Calculated properties

C4H20B4Cl2N2O6 (space group P-1), at 3 GPa by HSE06+D3 -> unit cell dimension a 4.721 Å, cell parameter along the b axis 8.511 Å, unit-cell edge length c 8.731 Å, density 1.664 g/cc, average nearest-neighbor distance 1.148 Å, min. Cl–1NN distance 2.022 Å
Zr8Rh2FeNi (space group P4212), -0.75% biaxial strain in the (001) plane by r²SCAN -> unit cell dimension a 6.371 Å, unit-cell edge length c 11.28 Å, density 7.620 g/cc, average nearest-neighbor distance 2.736 Å, min. Rh–1NN distance 2.729 Å, maximum first-shell bond length around rhodium 2.903 Å
CdZnO2 (space group P3m1), -1% uniaxial strain along [1-100] by r²SCAN -> unit cell dimension a 3.373 Å, unit-cell edge length c 16.95 Å, density 6.210 g/cc, average nearest-neighbor distance 2.034 Å, min. Zn–1NN distance 1.942 Å, maximum first-shell bond length around zinc 2.039 Å
hexagonal Mn3Ge (space group P63/mmc), +1.5% uniaxial strain along [0001] by r²SCAN -> unit cell dimension a 5.447 Å, unit-cell edge length c 4.448 Å, density 6.899 g/cc, average nearest-neighbor distance 2.697 Å, min. Mn–1NN distance 2.692 Å, maximum first-shell bond length around manganese 2.755 Å; vs expt.: unstrained Mn3Ge (hexagonal DO19, P63/mmc): a = 5.36, c = 4.32 Å
Ir₂CaSrO₆ (space group C2/m, no. 12) by r²SCAN -> unit cell dimension a 9.954 Å, cell parameter along the b axis 3.205 Å, unit-cell edge length c 14.80 Å, density 8.553 g/cc, average nearest-neighbor distance 2.089 Å, β (conventional cell) 90.16 °
bismuthinite (bismuth sulfide) (space group Pnma, no. 62) by r²SCAN+D3(BJ) -> unit cell dimension a 11.35 Å, cell parameter along the b axis 3.981 Å, unit-cell edge length c 11.07 Å, density 6.824 g/cc, average nearest-neighbor distance 2.654 Å, min. Bi–1NN distance 2.607 Å; vs expt.: a = 11.345, b = 3.994, c = 11.193 Å (diffraction, on the paper's own axes), density = 6.8081 g/cm³ (bismuthinite, stibnite type, 299 K, X-ray diffraction)
Ga₂B₃NP₄ (space group R3m, no. 160) by r²SCAN -> unit cell dimension a 3.375 Å, unit-cell edge length c 41.92 Å, density 3.732 g/cc, average nearest-neighbor distance 1.955 Å
C₆Cl₄O₆Ru₂ (space group C2/m, no. 12), under 2 GPa by r²SCAN+rVV10 -> unit cell dimension a 9.852 Å, cell parameter along the b axis 6.929 Å, unit-cell edge length c 8.802 Å, density 2.937 g/cc, average nearest-neighbor distance 1.503 Å
ZnCuAs (space group P6₃mc, no. 186), -4.5% biaxial strain parallel to (112̄0) by r²SCAN -> unit cell dimension a 4.047 Å, unit-cell edge length c 6.821 Å, density 6.742 g/cc, average nearest-neighbor distance 2.355 Å, min. As–1NN distance 2.349 Å, maximum first-shell bond length around arsenic 2.680 Å
NaHSe (space group P21/m) by PBEsol -> unit cell dimension a 3.948 Å, cell parameter along the b axis 4.754 Å, unit-cell edge length c 6.089 Å, density 3.033 g/cc, average nearest-neighbor distance 1.879 Å, β (conventional cell) 99.42 °
CuAuPd₆ (space group P4/mmm, no. 123), uniaxial strain ε = +1.2% along [001] by r²SCAN -> unit cell dimension a 3.886 Å, unit-cell edge length c 7.875 Å, density 12.55 g/cc, average nearest-neighbor distance 2.718 Å, min. Cu–1NN distance 2.708 Å, maximum first-shell bond length around copper 2.748 Å
InSc₅N₆ (space group P4/mmm, no. 123) by r²SCAN -> unit cell dimension a 3.205 Å, unit-cell edge length c 13.65 Å, density 5.016 g/cc, average nearest-neighbor distance 2.244 Å
Hg₃Be₃SeTe₅ (space group P3m1, no. 156), uniaxial strain ε = +2% along [0001] by r²SCAN -> unit cell dimension a 4.216 Å, unit-cell edge length c 21.86 Å, density 6.641 g/cc, average nearest-neighbor distance 2.539 Å, min. Se–1NN distance 2.229 Å, maximum first-shell bond length around selenium 2.229 Å
InFe₆Sb (space group P4/mmm, no. 123), +1.2% biaxial strain parallel to (001) by PBEsol -> unit cell dimension a 3.785 Å, unit-cell edge length c 7.375 Å, density 8.983 g/cc, average nearest-neighbor distance 2.640 Å, min. Fe–1NN distance 2.638 Å, maximum first-shell bond length around iron 2.677 Å
CrCsS₂ (space group Immm, no. 71), magnetic ordering: ferromagnetic by r²SCAN -> unit cell dimension a 5.821 Å, cell parameter along the b axis 7.182 Å, unit-cell edge length c 11.86 Å, density 3.336 g/cc, average nearest-neighbor distance 2.596 Å
Ti₂FeSi₂ (space group Immm, no. 71) by r²SCAN -> unit cell dimension a 3.632 Å, cell parameter along the b axis 4.953 Å, unit-cell edge length c 7.616 Å, density 5.037 g/cc, average nearest-neighbor distance 2.381 Å, min. Si–1NN distance 2.234 Å
Mo₆Ti₇ (space group R3̄m, no. 166), -0.75% biaxial strain parallel to (0001) by r²SCAN -> unit cell dimension a 5.108 Å, unit-cell edge length c 28.63 Å, density 7.014 g/cc, average nearest-neighbor distance 2.656 Å, min. Ti–1NN distance 2.405 Å, maximum first-shell bond length around titanium 3.196 Å
Ru₃NbO₈ (space group C2/m, no. 12), +2% biaxial strain parallel to (001) by r²SCAN -> unit cell dimension a 9.395 Å, cell parameter along the b axis 6.243 Å, unit-cell edge length c 4.478 Å, density 6.628 g/cc, average nearest-neighbor distance 1.972 Å, min. Nb–1NN distance 1.988 Å
Sc2Au2Zn3 (space group C2/m), +2.4% biaxial strain in the (100) plane by r²SCAN -> unit cell dimension a 9.254 Å, cell parameter along the b axis 4.448 Å, unit-cell edge length c 6.530 Å, density 8.991 g/cc, average nearest-neighbor distance 2.630 Å, min. Zn–1NN distance 2.460 Å
CoAgCuCa₂O₂S₂ (space group I4̄m2, no. 119) by PBEsol -> unit cell dimension a 3.788 Å, unit-cell edge length c 18.10 Å, density 5.200 g/cc, average nearest-neighbor distance 2.310 Å
InAl3AsSb3 (space group Amm2) by r²SCAN -> unit cell dimension a 4.363 Å, cell parameter along the b axis 8.687 Å, unit-cell edge length c 12.31 Å, density 4.528 g/cc, average nearest-neighbor distance 2.592 Å
MgZn4Se2Te3 (space group R3m) by HSE06 -> unit cell dimension a 4.251 Å, unit-cell edge length c 52.49 Å, density 5.011 g/cc, average nearest-neighbor distance 2.569 Å
PtNiCo₂Hf₄ (space group Pm, no. 6), under 20 GPa by r²SCAN -> unit cell dimension a 5.065 Å, cell parameter along the b axis 4.041 Å, unit-cell edge length c 6.157 Å, density 15.12 g/cc, average nearest-neighbor distance 2.562 Å, min. Ni–1NN distance 2.586 Å
NiPt₂Ta (space group I4/mmm, no. 139), uniaxial strain ε = +3% along [001] by r²SCAN -> unit cell dimension a 3.820 Å, unit-cell edge length c 8.034 Å, density 17.84 g/cc, average nearest-neighbor distance 2.701 Å, min. Ni–1NN distance 2.701 Å, maximum first-shell bond length around nickel 2.772 Å
Ni₄Co₃Hf₂ (space group C2/m, no. 12) by PBEsol -> unit cell dimension a 4.585 Å, cell parameter along the b axis 8.022 Å, unit-cell edge length c 6.207 Å, density 11.63 g/cc, average nearest-neighbor distance 2.419 Å, β (conventional cell) 105.9 °
HgNa₄P₂ (space group R3̄m, no. 166), uniaxial strain ε = -0.75% along [0001] by PBEsol -> unit cell dimension a 4.977 Å, unit-cell edge length c 25.20 Å, density 3.266 g/cc, average nearest-neighbor distance 2.675 Å, min. Hg–1NN distance 2.379 Å, maximum first-shell bond length around mercury 2.379 Å; vs expt.: unstrained HgNa4P2 (R-3m): a = 5.008 Å (single crystal, single-crystal X-ray diffraction)
carbon dioxide (space group Pbcn, no. 60) by HSE06+D3 -> unit cell dimension a 4.860 Å, cell parameter along the b axis 6.420 Å, unit-cell edge length c 5.949 Å, density 1.575 g/cc, average nearest-neighbor distance 1.162 Å, min. C–1NN distance 1.162 Å; vs expt.: CO2 (solid, Pa-3): density = 1.568 g/cm³ (solid)
SbGaSe2Te (space group R3m), at 8 GPa by r²SCAN+D3(BJ) -> unit cell dimension a 3.813 Å, unit-cell edge length c 53.71 Å, density 7.028 g/cc, average nearest-neighbor distance 2.704 Å
Ag₄Cl₂IBr (space group C2, no. 5) by HSE06 -> unit cell dimension a 8.831 Å, cell parameter along the b axis 12.53 Å, unit-cell edge length c 6.243 Å, density 4.821 g/cc, average nearest-neighbor distance 2.672 Å
Ga₄AsSb₃ (space group I4̄2m, no. 121) by r²SCAN -> unit cell dimension a 6.019 Å, unit-cell edge length c 12.02 Å, density 5.484 g/cc, average nearest-neighbor distance 2.546 Å
ZrNbN (space group P4/nmm) by r²SCAN -> unit cell dimension a 3.326 Å, unit-cell edge length c 7.842 Å, density 7.586 g/cc, average nearest-neighbor distance 2.179 Å
Ag₂Te₃ (space group Fdd2, no. 43) by r²SCAN -> unit cell dimension a 14.07 Å, cell parameter along the b axis 18.89 Å, unit-cell edge length c 4.677 Å, density 6.398 g/cc, average nearest-neighbor distance 2.761 Å, min. Te–1NN distance 2.747 Å